Simulation summary

alpha-Co (P6_3/mmc) / LDA / lowest optical phonon at the zone centre (negative if imaginary): 184.2 cm⁻¹
trigonal Te (P3_221), under biaxial strain of -2.25% in the (0001) plane, other dimensions fixed / PET-OMat-S+D3(BJ) (machine-learned potential) / lowest optical phonon at the zone centre (negative if imaginary): 82.10 cm⁻¹
rhombohedral perovskite CsGeI3 / PBEsol / elastic constant C33: 23.99 GPa / elastic constant C44: 11.07 GPa / Poisson's ratio (Hill average): 0.247 / longitudinal speed of sound in a polycrystal: 2.518 km/s / transverse speed of sound in a polycrystal: 1.459 km/s / elastic Debye temperature: 141.1 K
Ti2W5 (Fmmm), +2% uniaxial strain along [100], other dimensions held / PBEsol / density of states within about 0.2 eV of the Fermi level: 0.860 states/eV per atom / energy relative to the unstrained cell: 7.419 meV/atom / uniaxial stress, positive in tension: 7.751 GPa
CuAl2-type AgIn2, under biaxial strain of -0.8% in the (001) plane / LAK (remark: doubtful: the k-mesh, or the interpolation on it, may be too coarse) / density of states within about 0.2 eV of the Fermi level: 0.366 states/eV per atom
MnV (P-6m2) / PBEsol / volume: 12.0 Å³/atom; vs measured: MnV (Pm-3m): volume 12.19 Å³/atom (diffraction)
NbAg (Pmma) / r²SCAN / density: 9.613 g/cm³ / mean distance to the nearest neighbour: 2.754 Å / lattice constant a: 4.746 Å / lattice constant b: 2.754 Å / lattice constant c: 5.307 Å / mean distance from the Ag site to its 12 nearest neighbours: 2.913 Å
GeSiO4 (Cmmm) / SevenNet-l3i5 (machine-learned potential) / lowest optical phonon at the zone centre (negative if imaginary): 190.3 cm⁻¹
In2Ga4As5Sb (P3m1), uniaxial strain ∥ [11-20]: -1% / PET-OMat-S (machine-learned potential) / energy relative to the unstrained cell: 0.633 meV/atom / uniaxial stress, positive in tension: -0.735 GPa
Ge4NH4Br, 2D sheet / HSE06@PBE (remark: doubtful) / ionization energy: 5.07 eV
Ta4NbN5 (Amm2), -3% biaxial strain in the (001) plane / LAK / density of states within about 0.2 eV of the Fermi level: 0.022 states/eV per atom / energy relative to the unstrained cell: 53.90 meV/atom / mean in-plane stress, positive in tension: -26.98 GPa
Ni2STe (P-6m2) / PBE / volume: 16.1 Å³/atom
α-LiAlO2 (R-3m), under biaxial strain of +2.4% in the (0001) plane / PBEsol (remark: without LO-TO splitting) / highest zone-center phonon frequency: 685 cm-1
MgSc2GeO6 (P2_1/c), at 10 GPa / PBEsol / static dielectric constant: 18.7
CeIrSi3 (I4mm) / PBEsol / net magnetic moment: 0.06 μB/atom
Pt8Ge3Si (Pmm2) / r²SCAN / density: 16.01 g/cm³ / mean distance to the nearest neighbour: 2.441 Å / lattice constant a: 4.323 Å / lattice constant b: 6.286 Å / lattice constant c: 6.895 Å / mean distance from the Pt site to its first shell of neighbours: 2.859 Å
CSi5 (P3m1) / PBE / elastic constant C33: 258.3 GPa / elastic constant C44: 61.81 GPa
InScN2 (Pna2_1), uniaxial strain ∥ [100]: +1.2% / PBEsol / longest distance from In to its first shell of neighbours: 2.179 Å / mean transverse strain: -0.493 %
LaAu3SiAl (P2/m), uniaxial strain ∥ [100]: -1.5% / PBE / density of states within about 0.2 eV of the Fermi level: 0.384 states/eV per atom / energy relative to the unstrained cell: 1.560 meV/atom / uniaxial stress, positive in tension: -1.672 GPa
YAgSi (P-62m) / PET-OMat-S (machine-learned potential) / formation energy: -0.61 eV/atom
wurtzite GaN (P63mc), +2% biaxial strain in the (0001) plane / HSE06@PBE / theoretical smallest direct gap: 2.922 eV; vs measured: unstrained GaN (2H, P63mc): band gap 3.39 eV (direct)
AlB5N6 (Amm2) / rev-vdW-DF2 / theoretical smallest direct gap: 3.065 eV
PbTi2SnO6 (Fm-3m) / PBE+U (remark: doubtful) / mean electron effective mass: 0.78 m_e
TaSiC2 (Pm), uniaxial strain ∥ [001]: -2.25% / r²SCAN / theoretical band gap: 0.00 eV
Ba2LaCr3O9 (C2) / PBE+U / formation energy: -2.74 eV/atom
BiRuO3 (Pm-3m) / revPBE / net magnetic moment: 0.18 μB/atom
MnBi2Se4, sheet / r²SCAN / ionization energy: 5.56 eV
Ga3Al3P5As (P3m1), +1% biaxial strain in the (0001) plane, other dimensions held / GFN1-xTB (tight binding) / energy relative to the unstrained cell: 2.140 meV/atom / mean in-plane stress, positive in tension: 1.555 GPa
MnCu7As4 (Amm2), in the MnCu7Sb4 lattice / PBE / density of states within about 0.4 eV of the Fermi level: 0.406 states/eV per atom / spin polarisation near the Fermi level: 3.89 % / largest spin moment on one atom: 3.391 μB
rutile HfO2 (P4_2/mnm) / GW (G0W0 from PBE) / theoretical band gap: 5.52 eV; vs measured: HfO2 (phase not stated): band gap 6.0 eV (gate dielectric)
In3GaAl2N6 (P3m1), +1.5% uniaxial strain along [1-100] / PBEsol / theoretical band gap: 0.32 eV
TiAu2 (I4/mmm) / r²SCAN (remark: without LO-TO splitting) / highest zone-center phonon frequency: 222 cm-1